DFT results

rhombohedral BaTiO3, -3% uniaxial strain along [0001] | GW (G0W0 from PBE) | calculated direct band gap: 3.608 eV; vs experiment: unstrained BaTiO3 (tetragonal, P4mm): smallest direct gap = 3.05 eV (single crystal, 298 K, from k^2 extrapolation, optical absorption edge)
Sn2Si3C4Ge (space group R3m), at 1.5 GPa | optB88-vdW | V/N: 15 Å³/atom
Sr2ZrSnO6 (space group Amm2), at 2 GPa | CHGNet 0.3.0 (machine-learned potential) | V/N: 14 Å³/atom
SnZrSi2O8 (space group I-4m2) | rigid-ion Morse (force field) (remark: without LO-TO splitting) | maximum zone-center phonon frequency (no LO-TO splitting): 1055 cm⁻¹
In3P2Sb (space group I-4m2) | DFT (PBEsol) (remark: without LO-TO splitting) | maximum zone-center phonon frequency (no LO-TO splitting): 299 cm⁻¹; vs experiment: In3P2Sb (alloy, F-43m): highest zone-centre phonon = 295 cm⁻¹ (film, room-temperature Raman scattering)
Y2RhZn (space group P4/mmm) | MACE-MPA-0 (machine-learned potential) | elastic stiffness c44: 32.15 GPa | Poisson's ratio from the Hill-averaged bulk and shear moduli: 0.313 | polycrystalline longitudinal elastic wave velocity vl: 4.324 km/s | polycrystalline shear wave velocity: 2.257 km/s | θD from elastic constants: 270.2 K
CoNiGeSi (space group P2_1), +3% biaxial strain in the (010) plane | DFT (r2SCAN) | near-Fermi-level density of states (DOS, window half-width ≈ 0.2 eV): 0.444 states/eV per atom
PdNi3SiGe3 (space group Pm) | DFT (r2SCAN) | V/N: 14 Å³/atom
CrFeB8 (space group P2/m), -1.2% biaxial strain in the (001) plane | DFT (PBE) (remark: doubtful: the average over energy may be far from the value at the Fermi level itself, and can even change the other way) | near-Fermi-level density of states (DOS, window half-width ≈ 0.2 eV): 0.191 states/eV per atom
KNaAgI3 (space group Pmm2) | SCAN (remark: doubtful) | harmonic mean of the directional hole effective masses: 1.196 mₑ
Mn6ZnGeC2 (space group P4/mmm) | AM05 | near-Fermi-level density of states (DOS, window half-width ≈ 0.2 eV): 0.767 states/eV per atom | spin polarization near the Fermi level: -30.70 % | maximum local spin moment: 1.753 μB
VWO5 (space group Pmn2_1), spins alternating (001) planes | PBE+U (remark: doubtful: it includes the strain energy of another functional's geometry) | ΔE with respect to the FM-initialized state: -1.40 meV per V atom
MgZnAsCl (space group P3m1), at 1.5 GPa | DFT (r2SCAN) | a: 4.627 Å | c: 4.925 Å | theoretical density: 3.638 g/cc | mean distance to the closest neighbouring atom: 2.462 Å | shortest Zn–neighbor distance in the first coordination shell: 2.462 Å | maximum distance from Zn to its first-shell neighbors: 2.462 Å
CdInGaTe4 (space group P222) | r2SCAN+rVV10 (remark: doubtful: it includes the strain energy of another functional's geometry) | ΔHf: -0.4 eV atom⁻¹
W3Mo3Co7 (space group R3m), +1% uniaxial strain along [0001] | DFT (PBE) | near-Fermi-level density of states (DOS, window half-width ≈ 0.4 eV): 1.133 states/eV per atom | spin polarization near the Fermi level: -5.14 % | maximum local spin moment: 0.908 μB
WMoS4, 2D form | DFT (PBEsol) | CBM depth below vacuum: 5.6 eV
BiMoN3 (space group P4mm) | DFT (PBE) | near-Fermi-level density of states (DOS, window half-width ≈ 0.2 eV): 0.130 states/eV per atom
wüstite (FeO) | DFT (PBEsol) | near-Fermi-level density of states (DOS, window half-width ≈ 0.2 eV): 0.597 states/eV per atom | mean Fermi velocity ⟨vF⟩: 3.259 10⁵ m/s | spin polarization near the Fermi level: -99.37 % | maximum local spin moment: 3.541 μB; vs experiment: ordered moment = 4.03 μB (for Fe, for the composition Fe₀.₉₉O, at 8 K, by neutron diffraction, on a powder)
CuZn2O3 (space group P3m1) | DFT (r2SCAN) | ΔHf: -1.3 eV atom⁻¹
TlTi5Se8 (space group C2/m), at 1 GPa | DFT (LDA) | near-Fermi-level density of states (DOS, window half-width ≈ 0.4 eV): 0.639 states/eV per atom
fcc Au | DFT (PBEsol) | θD from elastic constants: 149.6 K; vs experiment: Debye temperature = 165 K (compiled low-temperature limit)
In2BiSbTe4 (space group C2/m) | PET-MAD-S 1.6 (machine-learned potential) | V/N: 33 Å³/atom
Ta2Nb2Si3Ge (space group Pm), +1.5% biaxial strain in the (001) plane | DFT (PBEsol) | V/N: 16 Å³/atom
ZrSeS (space group P2_13) | SevenNet-l3i5 (machine-learned potential) (remark: without LO-TO splitting) | maximum zone-center phonon frequency (no LO-TO splitting): 226 cm⁻¹